[GGA-PBEsol] monoclinic CuNbO₃ [#12], +1.5% [001] uniaxial strain, lateral dimensions fixed: energy relative to the unstrained cell = 1.152 meV/atom, uniaxial stress, positive in tension = 2.688 GPa
[r²SCAN] orthorhombic Sr₂CdBi₂ [#36]: volume = 36 Å³ per atom
[r²SCAN] rhombohedral Sn₂Cd₃Se₃Te₂ [#166]: density of states within about 0.2 eV of the Fermi level = 0.146 states/eV per atom
[r²SCAN] cubic BaPbO₃: density of states within about 0.2 eV of the Fermi level = 0.227 states/eV per atom
[HSE] hexagonal KLuO₂ [#194], 20 GPa: calculated band gap = 5.6 eV
[HSE] α-Zn₃P₂, -3% biaxial strain parallel to (001), zero out-of-plane strain: calculated band gap = 1.1 eV; vs experiment: unstrained Zn3P2 (tetragonal, P42/nmc): band gap 1.5 eV (direct)
[PET-OMat-S (machine-learned potential)] tetragonal Fe₃B [#121], +1.5% (001) biaxial strain: volume = 10 Å³ per atom
[HSE] tetragonal LaAsO₄ [#141], -2% (001) biaxial strain: lattice constant a = 7.255 Å, lattice constant c = 6.644 Å, density = 5.277 g/cm³, mean distance to the nearest neighbour = 1.807 Å, shortest distance from La to its first shell of neighbours = 2.401 Å, longest distance from La to its first shell of neighbours = 2.589 Å
[GGA-PBEsol] orthorhombic LaCu₄In [#65], cell parameters taken from LaPd₄In: density of states within about 0.2 eV of the Fermi level = 0.485 states/eV per atom
[BLYP] monoclinic ordered Zn₀.₅Cd₀.₅Se₂ [#14]: volume = 26 Å³ per atom
[EAM (force field)] tetragonal Ti₃Cu₄ [#139], -2.4% [001] uniaxial strain, lateral dimensions fixed: energy relative to the unstrained cell = 3.435 meV/atom, uniaxial stress, positive in tension = -3.340 GPa
[LDA] cubic Nb₃Ru [#223]: volume = 16 Å³ per atom
[r²SCAN] L12 TiPd₃, +2.4% (111) biaxial strain: lattice constant a = 3.935 Å, density = 10.01 g/cm³, mean distance to the nearest neighbour = 2.746 Å, shortest distance from Pd to its first shell of neighbours = 2.746 Å, longest distance from Pd to its first shell of neighbours = 2.819 Å, strain normal to the (111) plane = -1.590 %; vs experiment: unstrained TiPd3 (Pm-3m): a = 3.82 Å (diffraction)
[HSE] tetragonal Ti₃Mo₅ [#123]: formation energy = -0.1 eV per atom
[r2SCAN+rVV10] BaPbRhGe2 [I4mm]: volume = 23 Å³ per atom
[GGA-PBEsol] trigonal Ba₃Sc₂ZrO₉ [#164]: formation energy = -3.1 eV per atom
[r²SCAN] tetragonal YSc₄Ir₅ [#123], +2.4% biaxial strain parallel to (001), zero out-of-plane strain (remark: doubtful: the k-mesh, or the interpolation on it, may be too coarse): energy relative to the unstrained cell = 22.51 meV/atom, mean in-plane stress, positive in tension = 8.349 GPa
[HSE] Ta3NbW2Ag2 [Pmm2], at 3 GPa: density of states within about 0.2 eV of the Fermi level = 0.683 states/eV per atom
[r²SCAN] CuNi3Au3In3 [P3m1]: volume = 17 Å³ per atom
[WC] Zr2Mn6B [Fm-3m], spins 120° order: calculated band gap = 0.0 eV
[LDA] monoclinic ZnSb₂O₆ [#12] (remark: doubtful): hole mass (harmonic mean over directions) = 1.380 m_e
[GGA-PBEsol] AgCdGaTe2Se [Cc], -3% biaxial strain in the (100) plane: energy relative to the unstrained cell = 14.11 meV/atom, mean in-plane stress, positive in tension = -2.525 GPa
[GGA-PBEsol] monoclinic RhPd₃ [#12] (remark: doubtful): density of states within about 0.2 eV of the Fermi level = 2.016 states/eV per atom
[r²SCAN] tetragonal Cd₂Zn₂SeTe₃ [#115]: hole mass (harmonic mean over directions) = 0.226 m_e, median energy of the optical transitions = 4.826 eV